Q: What does r²SCAN+D3(BJ) give for SiGeS2Se2 (space group C2/m) (2 + 2 superlattice)?
A: The density is 3.329 g/cm³, the mean distance to the nearest neighbour is 2.229 Å, the lattice constant a is 11.10 Å, the lattice constant b is 5.832 Å, the lattice constant c is 19.97 Å and the β of the conventional cell is 94.91 °.

Task: estimate the r2SCAN result for RhAl2Cu2 (space group P4/m, tetragonal) (1/1 superlattice).
Answer: volume 12.9 Å³ per atom

Q: What does PBEsol give for PtAg3 (space group Pm-3m, cubic)?
A: The formation energy is 0.01 eV per atom.

Q: What does PBEsol give for Ta2AsP (space group Cm, monoclinic)?
A: The formation energy is -0.81 eV per atom.

Q: What does LDA give for VMoGe4 (space group Cmme) (2 + 2 superlattice)?
A: The volume is 14.2 Å³ per atom.

Task: estimate the PBEsol result for LaGaTe2 (space group Pmn21, orthorhombic).
Answer: calculated band gap 1.19 eV

Task: estimate the LDA result for W2IrPt (space group Pmm2, orthorhombic) (1/1 superlattice) (remark: doubtful: it includes the strain energy of another functional's geometry).
Answer: formation energy -0.29 eV per atom

Q: What does PBEsol give for LuScSe2 (space group P-3m1, trigonal) (4/4 superlattice) (remark: doubtful: the k-mesh, or the interpolation on it, may be too coarse)?
A: The density of states within about 0.4 eV of the Fermi level is 0.408 states/eV per atom.

Q: What does HSE06 give for NbNi2 (space group Fd-3m, cubic)?
A: The calculated band gap is 0.00 eV.

Q: What does HISS+SOC give for Rh2PtAl4 (space group R-3m, rhombohedral)?
A: The density of states within about 0.4 eV of the Fermi level is 0.214 states/eV per atom.

Task: estimate the PBEsol result for Co2SiGe (space group C2/m) (2 + 2 superlattice).
Answer: density of states within about 0.4 eV of the Fermi level 0.653 states/eV per atom

Task: estimate the r2SCAN result for niobium disulphide (NbS2) (space group P63mc, hexagonal).
Answer: density of states within about 0.4 eV of the Fermi level 0.519 states/eV per atom

Q: What does PET-MAD-S 1.6+D3(BJ) (machine-learned potential) give for HfTiS4 (space group P-3m1) (1 + 1 superlattice)?
A: The volume is 20.7 Å³ per atom.

Q: What does PET-OMat-S (machine-learned potential) give for CoAlGe (space group Pnma, orthorhombic)?
A: The volume is 14.6 Å³ per atom.

Task: estimate the r²SCAN+D3(BJ) result for NbSe2 (space group R-3m).
Answer: volume 22.3 Å³ per atom
Experimentally, NbSe2 (P-6m2) has a volume of 21.56 Å³/atom (diffraction).

Q: What does r2SCAN give for chromium diarsenide (CrAs2) (space group P63/mmc, hexagonal)?
A: The volume is 17.2 Å³ per atom.